First-principles data

formula, space group, system, experiment, method, remark, volume [Å³/atom]
Ta2CS, R-3m, ε_biax = -3.6% in the (10-10) plane, -, DFT (PBEsol), -, 12.9
K3Au3Sb2, R-3m, -0.75% axial strain in the [0001] direction, unstrained K3Au3Sb2 (R-3m): volume 29.83 Å³/atom (diffraction), DFT (PBE), -, 31.9
ScVC2, R-3m, ε_biax = +1.5% in the (0001) plane, -, DFT-LDA, -, 10.2
CdMnAsCl, R3m, -1% biaxial strain in the (10-10) plane, -, PET-OMat-S (machine-learned potential), not the ground state, 27.5
InBi, P63/mmc, -, InBi (P4/nmm): volume 29.88 Å³/atom (diffraction), PET-OMat-S (machine-learned potential), -, 32.0
La3ScGe3, P-6m2, at 1.5 GPa, -, SevenNet-l3i5 (machine-learned potential), doubtful: it relaxed to a cell whose proportions differ from the given one's by over 8%, 27.2
α-TeO2, -, -, volume 14.66 Å³/atom (diffraction), optB88-vdW, -, 15.3
Zr3NbC4, R-3m, -, -, DFT (PBE), -, 12.6
Ga3AsSb2, I-4m2, -, -, AM05, -, 27.2
LiCuO, I4/mmm, -, volume 11.50 Å³/atom (diffraction), rigid-ion Morse (force field), -, 11.8
ordered Zn0.25Cd0.25Hg0.5S0.5Te0.5, P3m1, ε_biax = +1% in the (0001) plane, -, PET-OMat-S (machine-learned potential), -, 30.2
SnGeO4, F-43m, -, -, MACE-MPA-0 (machine-learned potential), -, 25.5